First-principles data

* Zr3Al3C5 in P63/mmc, -1% biaxial strain in the (0001) plane: PET-MAD-S 1.6 (machine-learned potential) V/N 12.1 A^3/atom
* InGaO3 in R32, +1% biaxial strain in the (0001) plane: DFT (PBEsol) V/N 11.3 A^3/atom; vs expt.: unstrained InGaO3 (P63/mmc): volume = 11.42 Å³/atom (diffraction)
* cubic ScNaSn in F-43m: DFT (r2SCAN) V/N 25.6 A^3/atom
* monoclinic NdTaO4 in P2/c, -2% biaxial strain in the (010) plane: DFT (PBEsol) V/N 12.7 A^3/atom; vs expt.: unstrained NdTaO4 (C2/c): volume = 13.12 Å³/atom (diffraction)
* monoclinic Y3InGa3AlN8 in Pm, +2% uniaxial strain along [001]: DFT (PBE) V/N 14.6 A^3/atom
* In2HfSiO7 in Cm: SevenNet-l3i5 (machine-learned potential) V/N 14.0 A^3/atom
* Ba3P in P63/mcm: DFT (LDA) V/N 50.8 A^3/atom
* tetragonal TiNbN2 in I4_1/amd: DFT (PBEsol) V/N 9.9 A^3/atom
* hexagonal TaGeC2 in P6_3mc: DFT (PBEsol) V/N 13.3 A^3/atom
* tetragonal SrLaAlO4 in I4mm: DFT (r2SCAN) V/N 12.7 A^3/atom
* orthorhombic TiMoCo2Si2 in Pmn2_1: DFT (PBE) V/N 12.7 A^3/atom
* hexagonal GdCuSn in P6_3mc: DFT (PBE) V/N 22.3 A^3/atom
* antiperovskite Rb3AuO in Pm-3m: DFT (PBEsol) V/N 32.7 A^3/atom; vs expt.: volume = 33.29 Å³/atom (diffraction)
* orthorhombic TaNb7N8 in Fmm2, -3% uniaxial strain along [001]: DFT (PBEsol) V/N 10.5 A^3/atom
* zinc-blende HgSe in F-43m: RPBE V/N 30.9 A^3/atom; vs expt.: volume = 28.15 Å³/atom (diffraction)
* PbSnC2 in P-4m2: PET-OMAD-S (machine-learned potential) V/N 17.0 A^3/atom
* monoclinic In2GeSiO7 in Cm, +0.8% biaxial strain in the (001) plane: DFT (PBEsol) V/N 12.6 A^3/atom
* glaserite-type K3NaSe2O8 in P-3m1, -3% uniaxial strain along [1-100]: DFT (r2SCAN) V/N 15.5 A^3/atom; vs expt.: unstrained K3NaSe2O8 (P-3m1): volume = 16.29 Å³/atom (diffraction)
* B1 AgF, -2.4% uniaxial strain along [001]: optB88-vdW V/N 15.5 A^3/atom; vs expt.: unstrained AgF (Fm-3m): volume = 14.89 Å³/atom (diffraction)
* trigonal InBP2 in P-3m1: DFT (r2SCAN) V/N 17.3 A^3/atom
* orthorhombic Y3Pt2Ga9 in Immm, +0.5% biaxial strain in the (100) plane: PET-MAD-S 1.6 (machine-learned potential) V/N 18.3 A^3/atom
* WMoS4 in C2/m, at 6 GPa: PBE+D3(BJ) V/N 16.0 A^3/atom
* monoclinic B8N7P in Cm, +1.6% uniaxial strain along [100]: DFT (PBE) V/N 6.7 A^3/atom
* BeZnSTe in Cm, +0.8% biaxial strain in the (001) plane: MACE-MPA-0 (machine-learned potential) V/N 21.3 A^3/atom
* cubic Be4TeS7 in F-43m: MACE-MPA-0 (machine-learned potential) V/N 20.2 A^3/atom
* zinc-blende CdS in F-43m, +1% uniaxial strain along [111]: Stillinger-Weber (force field) V/N 25.0 A^3/atom; vs expt.: unstrained CdS (F-43m): volume = 24.81 Å³/atom (diffraction)
* trigonal InGaN2 in P3m1, at 6 GPa: DFT (PBE) V/N 13.4 A^3/atom
* trigonal Zn2PBr in P3m1: PBE+D3(BJ) V/N 23.4 A^3/atom
* orthorhombic SrCaTi2O6 in Cmcm: rigid-ion Morse (force field) V/N 11.7 A^3/atom
* hexagonal Ta2SeS in P-6m2: DFT (PBE) V/N 16.5 A^3/atom
* Cu7Co in Pmmm: EAM (force field) V/N 11.7 A^3/atom
* tetragonal Li4AgCl5 in I4/mmm: vdW-DF-cx V/N 17.9 A^3/atom